{"compound": "Ge9O3N10", "space_group": "P21/m", "method": "r²SCAN", "lattice thermal conductivity in its best direction at 300 K by the Boltzmann equation in r2SCAN [W/(m K)]": 42.62}
{"compound": "WS2", "space_group": "P63/mmc", "system": "temperature: 300", "method": "r2SCAN+rVV10", "lattice thermal conductivity in its best direction at 300 K by the Boltzmann equation in r2SCAN [W/(m K)]": 202.37, "mean lattice thermal conductivity with one isotope of each element at 300 K by the Boltzmann equation in r2SCAN [W/(m K)]": 186.57, "share of the heat-carrying phonons' scattering that is by four-phonon collisions at 300 K by the Boltzmann equation in r2SCAN [%]": 4.4, "free path beyond which half of the heat is carried at 300 K by the Boltzmann equation in r2SCAN [nm]": 371.7, "lattice thermal conductivity along a at 300 K by the Boltzmann equation in r2SCAN [W/(m K)]": 202.37, "lattice thermal conductivity along b at 300 K by the Boltzmann equation in r2SCAN [W/(m K)]": 202.37, "observed": "thermal conductivity = 124 W/(m K) (in the basal plane, 295 K)"}
{"compound": "MgCo2O4", "space_group": "Pnma", "method": "r²SCAN", "lattice thermal conductivity in its best direction at 300 K by the Boltzmann equation in r2SCAN [W/(m K)]": 26.30, "ratio of the lattice thermal conductivity to the linear expansion at 300 K in r2SCAN [MW/m]": 2.00}
{"compound": "Ra6TmAc(BO3)6", "space_group": "R-3", "system": "temperature: 300", "method": "r²SCAN", "lattice thermal conductivity in its best direction at 300 K by the Boltzmann equation in r2SCAN [W/(m K)]": 0.78, "mean lattice thermal conductivity with one isotope of each element at 300 K by the Boltzmann equation in r2SCAN [W/(m K)]": 0.64, "share of the heat-carrying phonons' scattering that is by four-phonon collisions at 300 K by the Boltzmann equation in r2SCAN [%]": 19.7, "free path beyond which half of the heat is carried at 300 K by the Boltzmann equation in r2SCAN [nm]": 5.5, "lattice thermal conductivity along a at 300 K by the Boltzmann equation in r2SCAN [W/(m K)]": 0.57, "lattice thermal conductivity along b at 300 K by the Boltzmann equation in r2SCAN [W/(m K)]": 0.57}
{"compound": "CdAl4P4S", "space_group": "I-4", "system": "temperature: 300", "method": "r²SCAN", "lattice thermal conductivity in its best direction at 300 K by the Boltzmann equation in r2SCAN [W/(m K)]": 12.92, "mean lattice thermal conductivity with one isotope of each element at 300 K by the Boltzmann equation in r2SCAN [W/(m K)]": 12.85, "share of the heat-carrying phonons' scattering that is by four-phonon collisions at 300 K by the Boltzmann equation in r2SCAN [%]": 5.9, "free path beyond which half of the heat is carried at 300 K by the Boltzmann equation in r2SCAN [nm]": 206.6, "lattice thermal conductivity along a at 300 K by the Boltzmann equation in r2SCAN [W/(m K)]": 12.92, "lattice thermal conductivity along b at 300 K by the Boltzmann equation in r2SCAN [W/(m K)]": 12.92}
{"compound": "PtSiS", "space_group": "R3m", "system": "temperature: 300", "method": "r2SCAN+D4", "lattice thermal conductivity in its best direction at 300 K by the Boltzmann equation in r2SCAN [W/(m K)]": 66.29, "mean lattice thermal conductivity with one isotope of each element at 300 K by the Boltzmann equation in r2SCAN [W/(m K)]": 60.36, "share of the heat-carrying phonons' scattering that is by four-phonon collisions at 300 K by the Boltzmann equation in r2SCAN [%]": 6.2, "free path beyond which half of the heat is carried at 300 K by the Boltzmann equation in r2SCAN [nm]": 306.5, "lattice thermal conductivity along a at 300 K by the Boltzmann equation in r2SCAN [W/(m K)]": 66.29, "lattice thermal conductivity along b at 300 K by the Boltzmann equation in r2SCAN [W/(m K)]": 66.29}
{"compound": "CdAs2", "space_group": "I4122", "system": "temperature: 300", "method": "r²SCAN", "lattice thermal conductivity in its best direction at 300 K by the Boltzmann equation in r2SCAN [W/(m K)]": 4.97, "mean lattice thermal conductivity with one isotope of each element at 300 K by the Boltzmann equation in r2SCAN [W/(m K)]": 3.43, "share of the heat-carrying phonons' scattering that is by four-phonon collisions at 300 K by the Boltzmann equation in r2SCAN [%]": 9.5, "free path beyond which half of the heat is carried at 300 K by the Boltzmann equation in r2SCAN [nm]": 59.7, "lattice thermal conductivity along a at 300 K by the Boltzmann equation in r2SCAN [W/(m K)]": 2.63, "lattice thermal conductivity along b at 300 K by the Boltzmann equation in r2SCAN [W/(m K)]": 2.63}
{"compound": "schafarzikite-type MgSb2O4", "system": "temperature: 300", "method": "r²SCAN", "lattice thermal conductivity in its best direction at 300 K by the Boltzmann equation in r2SCAN [W/(m K)]": 6.43, "mean lattice thermal conductivity with one isotope of each element at 300 K by the Boltzmann equation in r2SCAN [W/(m K)]": 4.64, "share of the heat-carrying phonons' scattering that is by four-phonon collisions at 300 K by the Boltzmann equation in r2SCAN [%]": 12.4, "free path beyond which half of the heat is carried at 300 K by the Boltzmann equation in r2SCAN [nm]": 31.0, "lattice thermal conductivity along a at 300 K by the Boltzmann equation in r2SCAN [W/(m K)]": 3.63, "lattice thermal conductivity along b at 300 K by the Boltzmann equation in r2SCAN [W/(m K)]": 3.63}